Simulation summary

According to DD-RSH-CAM with spin-orbit coupling, Ga2Se5 in C2/m, #12 has a calculated band gap Eg of 1.9 eV.

At the DFT (r2SCAN) level, the (10-14) surface of KDyO2 in R-3m (remark: 4f levels left out) shows an ionization energy of 4.0 eV.

At the DFT (r2SCAN) level, NaInSn2 in P212121, #19 shows an energy cost of the most favourable interchange of two atoms of different species of 0.16 eV.

According to DFT (r2SCAN), the (112) surface of MgCuAg2 in I4/mmm, #139 has a workfunction of 4.3 eV.

At the r2SCAN+rVV10 level, ordered Mg0.5Hg0.5SiP2 in I-4, #82 shows a shear modulus of 41 GPa and an E of 105 GPa.

According to DFT (r2SCAN), CdS2O7 in P21/c, #14 has a ρ_calc of 3.42 g/cm^3, a formation energy ΔEcp relative to the most competing phases of -48 meV/atom and a crystal binding energy relative to isolated atoms of 4.10 eV per atom.

According to DFT (r2SCAN), ZrTa3C in Pnma, #62 has a net magnetization of 0.0 μB per atom.

According to DFT (r2SCAN), Er3CuGe3 in C2/m, #12 has an atomic volume of 20 Å3/atom.

According to DFT (r2SCAN), Ni5GeSe2 in I4/mmm has a shear modulus of 33 GPa and an E of 78 GPa.

According to DFT (r2SCAN), NbW7 in Im-3m, #229 has a ρ_calc of 17.79 g/cm^3, a formation energy ΔEcp relative to the most competing phases of 2 meV/atom, a crystal binding energy relative to isolated atoms of 7.81 eV per atom and a density of states at the Fermi energy of 0.38 per eV per atom.

At the DFT (r2SCAN) level, SrMg6Ga2 in P4/mmm, #123 shows an atomic volume of 23 Å3/atom.

According to DFT (r2SCAN), Ba2Nd2Cu2Ti2O11 in P4/mmm, #123 (remark: 4f moments left out) has a largest atom-resolved magnetic moment of 0.51 μB and a spontaneous magnetization of 0.00 T.

According to DFT (r2SCAN), Cr3Ir in Pm-3n, #223 has an atomic volume of 13 Å3/atom. Measurements on it find a volume of 12.85 Å³/atom (diffraction).

At the DFT (r2SCAN) level, FeGa15Si16O48 in P31m, #157 (remark: the magnetic order is undecided) shows a largest atom-resolved magnetic moment of 3.62 μB, a spontaneous magnetization of 0.06 T and a FM stabilisation energy against the most favourable competing order of 0.0 meV per magnetic atom.

At the DFT (r2SCAN) level, the (20-3) surface of Ag13Ga5 in Pm shows a surface energy γ of 0.9 J/m^2.

At the r2SCAN+rVV10 level, KNa2ErI6 in C2, #5 shows a B0 of 12 GPa.

At the hybrid DFT (HSE06) level, Ag32Sn7RuSe32 in Cm, #8 shows a calculated band gap Eg of 0.9 eV.

At the DFT-PBEsol level, C15 LaRu2 in Fd-3m shows an atomic volume of 18 Å3/atom. When LaRu2 (Fd-3m) is measured, the volume is 19.10 Å³/atom (diffraction).

At the r2SCAN+rVV10 level, white tin (Sn) (no spin) shows a ρ_calc of 7.27 g/cm^3, a crystal binding energy relative to isolated atoms of 3.39 eV per atom and a density of states at the Fermi energy of 0.429 per eV per atom. Measurements on Sn (white tin, I41/amd) find a density of 7.28 g/cm³ (293 K) and a cohesive energy of 3.13 eV per atom (heat of sublimation).

At the DFT (r2SCAN) level, the (110) surface of Cu3Au-type TiIr3 shows a surface energy γ of 3.0 J/m^2.

According to r2SCAN, against HSE06's band edges, Pb_Zr in o-Zr3N4 has a defect donor level below the conduction band edge of 1.77 eV, a defect acceptor level above the valence band edge of 1.66 eV and an ionization energy of the deepest defect level, measured from the nearer band edge of 0.33 eV.

At the DFT (r2SCAN) level, CaIn2As2 in P63/mmc shows an E_f of -0.8 eV per atom.

At the r2SCAN+rVV10 level, the (101) surface of Li2SnSiS4 in I-42m shows a surface energy γ of 0.4 J/m^2.

According to DFT (r2SCAN), the (111) surface of A15 Nb3Ge has a workfunction of 3.8 eV.

At the r2SCAN+rVV10 level, LiIn2PSe2 in I-4m2, #119 shows a net magnetization of 0.0 μB per atom.

According to r2SCAN+rVV10, Li5Hg2Sn in I4/mmm, #139 has a net magnetization of 0.0 μB per atom.

At the revTPSS level, LaZn11 in I41/amd, #141 shows a ρ_calc of 7.75 g/cm^3 and a density of states at the Fermi energy of 0.25 per eV per atom. When it is measured, the density is 7.27 g/cm³ (BaCd11 type, X-ray density, X-ray powder diffraction).

According to r2SCAN+U, the (210) surface of V3BO6 in Pnma, #62 has a surface energy γ of 1.3 J/m^2.

According to DFT (r2SCAN), PuGe3 in Pm-3m has a B0 of 81 GPa.

According to DFT (r2SCAN), ZrTa2AlC2 in P63/mmc has an atomic volume of 14 Å3/atom.

At the hybrid DFT (HSE06) level, SrAgP in P63/mmc shows a calculated band gap Eg of 0.9 eV.

According to hybrid DFT (HSE06), calcite-type GaBO3 has an electron complexity factor (HSE06) of 1.2, a HSE06 electron effective mass along the lightest direction of 0.45 m_0, a HSE06 conduction-band effective mass in the heavy-mass direction of 1.57 m_0, a min[E_CB2(k) − E_CB1(k)] for k near the CBM (HSE06) of 2.19 eV, an assured electron Fermi-surface complexity factor Nv*K* at the HSE06 level of 1.2 and an assured electron density-of-states effective mass (HSE06) of 0.67 m_0.